| crystal | symmetry | system | functional | result | measured |
|---|---|---|---|---|---|
| zinc-blende GaAs | F-43m | +2.4% uniaxial strain along [111] | Tersoff (force field) | energy relative to the unstrained cell 4.012 meV/atom; uniaxial stress, positive in tension 2.389 GPa | - |
| wurtzite gallium(III) nitride | P63mc | +4.5% shear strain between [0001] and [1-100] | GFN1-xTB (tight binding) | energy relative to the unstrained cell 3.455 meV/atom; shear stress 1.893 GPa | - |
| 3R-NbS2 | R3m | +1% biaxial strain in the (0001) plane | optB88-vdW | density of states within about 0.2 eV of the Fermi level 1.025 states/eV per atom; mean Fermi velocity 2.036 10⁵ m/s; energy relative to the unstrained cell 3.206 meV/atom; mean in-plane stress, positive in tension 2.243 GPa | - |
| HgInAsSe | R3m | - | r²SCAN | shear modulus (Hill average) 21.19 GPa; Young's modulus (Hill average) 56.10 GPa; elastic constant C11 84.17 GPa; elastic constant C12 36.34 GPa; elastic constant C13 34.74 GPa; elastic constant C33 98.61 GPa | - |
| cadmium(II) sulfide | R3m | +1.5% biaxial strain in the (0001) plane | MACE-MPA-0 (machine-learned potential) | volume 26.8 Å³ per atom | unstrained CdS (F-43m): volume 24.81 Å³/atom (diffraction) |
| Ge6SiC | P3m1 | +1.5% biaxial strain in the (0001) plane, other dimensions held | HISS | density of states within about 0.2 eV of the Fermi level 0.047 states/eV per atom; energy relative to the unstrained cell 6.207 meV/atom; mean in-plane stress, positive in tension 3.298 GPa | - |
| CaCoSn | P4/nmm | - | SevenNet-l3i5 (machine-learned potential) | shear modulus (Hill average) 15.86 GPa; Young's modulus (Hill average) 42.86 GPa; elastic constant C11 86.23 GPa; elastic constant C12 31.25 GPa; elastic constant C13 32.39 GPa; elastic constant C33 69.09 GPa | - |
| LaFeAl4Ge2 | R-3m | - | GGA-PBEsol | bulk modulus 89 GPa | - |